β-Ga2O3 (space group C2/m), +1% biaxial strain in the (001) plane / AM05 / calculated band-gap energy: 2.2 eV [observed: unstrained Ga2O3 (beta, monoclinic, C2/m): band gap 4.6 eV (powder, 300 K, diffuse reflectance)]
rubidium niobium fluoride Rb2NbF4 (space group No. 139) / HSE (remark: doubtful: it relaxed to a cell whose proportions differ from the given one's by over 8%) / wavenumber of the lowest-lying optical phonon at the Brillouin zone centre (negative if imaginary): -84.14 cm⁻¹
Sr2Au3Ga (space group Pmm2) / HSE12s+SOC / density of states within about 0.4 eV of the Fermi energy: 0.461 states/eV per atom
lutetium zirconium nitride LuZr2N3 (space group No. 164) / GGA-PBEsol / elastic stiffness coefficient c33: 434.0 GPa / elastic stiffness coefficient c44: 186.5 GPa / Poisson's ratio (Hill): 0.221 / polycrystalline longitudinal sound velocity: 7.112 km s⁻¹ / polycrystalline shear wave velocity: 4.255 km s⁻¹ / ΘD (elastic): 610.4 K
Heusler Co2FeSi, [001] axis strained uniaxially by -1.2% / LAK / density of states within about 0.2 eV of the Fermi energy: 0.143 states/eV per atom / electron spin polarization in an energy window around EF: 94.62 % / largest on-site spin moment: 3.124 μ_B [observed: unstrained Co2FeSi (L2_1 full Heusler, Fm-3m): ordered moment 2.6 μB (for Fe, 300 K, XMCD at L2)]
magnesium cadmium zinc sulfide MgCdZnS3 (space group No. 186) / PET-OMAD-S (machine-learned potential) / G_Hill: 20.49 GPa / isotropic Young's modulus in the Voigt–Reuss–Hill (VRH) scheme: 55.38 GPa / elastic stiffness coefficient c11: 89.73 GPa / elastic stiffness coefficient c12: 50.32 GPa / elastic stiffness coefficient c13: 41.96 GPa / elastic stiffness coefficient c33: 111.9 GPa
Al2PBi (space group I-42d), +3% uniaxial strain along [001], other dimensions held / r²SCAN / average nearest-neighbor distance ⟨dNN⟩: 2.505 Å / shortest center-to-vertex distance in the Bi coordination polyhedron: 2.744 Å / maximum first-shell bond length around bismuth: 2.744 Å
ordered MgGe0.5Sn0.5 (space group No. 139) / LDA / density of states within about 0.2 eV of the Fermi energy: 0.383 states/eV per atom / mean magnitude of the group velocity on the Fermi surface: 11.74 10⁵ m/s
La2AsS (space group P4/mmm) / r²SCAN / wavenumber of the lowest-lying optical phonon at the Brillouin zone centre (negative if imaginary): 84.91 cm⁻¹
Cs2NaIrCl6 (space group Fm-3m), +1.6% uniaxial strain along [110] / GGA-PBEsol / V/N: 27 Å3/atom
tantalum molybdenum nitride TaMo4N5 (space group No. 38) / GGA-PBEsol / V/N: 10 Å3/atom
Zr-Ti-Pd-Zn compound ZrTi2Pd3Zn6 (space group No. 44) / AM05 (remark: doubtful: it includes the strain energy of another functional's geometry) / excess enthalpy over a mechanical mixture of F-43m TiPdZn2 and F-43m ZrPdZn2: 2.230 meV/atom
ordered Rb0.5Li0.5TaO3 (space group No. 25) / TASK / CBM effective mass: 0.51 m0
chromium molybdenum iron silicide CrMo2Fe6Si3 (space group No. 71) / GGA-PBEsol / unit-cell parameter a: 4.066 Å / b-axis lattice constant: 5.480 Å / lattice parameter c: 12.19 Å / density ρ: 8.109 g/cm^3 / average nearest-neighbor distance ⟨dNN⟩: 2.425 Å
Mg-Hf-Ga compound MgHfGa2 (space group No. 123) / r²SCAN / density of states within about 0.2 eV of the Fermi energy: 0.304 states/eV per atom / mean magnitude of the group velocity on the Fermi surface: 7.777 10⁵ m/s / G_Hill: 62.84 GPa / isotropic Young's modulus in the Voigt–Reuss–Hill (VRH) scheme: 155.1 GPa / elastic stiffness coefficient c11: 169.9 GPa / elastic stiffness coefficient c12: 46.84 GPa
LiPdAu6 (space group I4/mmm) / TM / density of states within about 0.2 eV of the Fermi energy: 0.336 states/eV per atom
indium phosphide (InP) (space group No. 136) / GGA-PBEsol (remark: doubtful) / one-third of the trace of the high-frequency dielectric tensor: 10.43 / long-wavelength refractive index n∞ averaged over polarisation directions: 3.230 [observed: InP (F-43m): refractive index 3.45 (at the band-gap energy); InP (cubic, F-43m): electronic permittivity 9.5]
Ca-Pd-Zn compound Ca2PdZn2 (space group No. 71) / r²SCAN+SOC / density of states within about 0.2 eV of the Fermi energy: 0.532 states/eV per atom
Ni-Pd-Sn compound NiPd2Sn (space group No. 123) / r²SCAN / V/N: 15 Å3/atom
ordered ZnTe0.25Se0.75 (space group No. 221) / GGA-PBEsol / incompressibility: 77 GPa
beryllium magnesium zinc telluride BeMg2Zn2Te5 (space group No. 160), [1-100] axis strained uniaxially by -1.2% / HSE / calculated band-gap energy: 2.6 eV
Hg3S2Se (space group No. 115) / r²SCAN (remark: without LO-TO splitting) / maximum zone-center phonon frequency (no LO-TO splitting): 261 cm⁻¹
V-W-Ru compound V4WRu (space group No. 123) / GGA-PBEsol / room-temperature resistivity: 7 uOhm cm
ScPd (space group Pm-3m) / GGA-PBEsol / V/N: 17 Å3/atom [observed: volume 17.69 Å³/atom (diffraction)]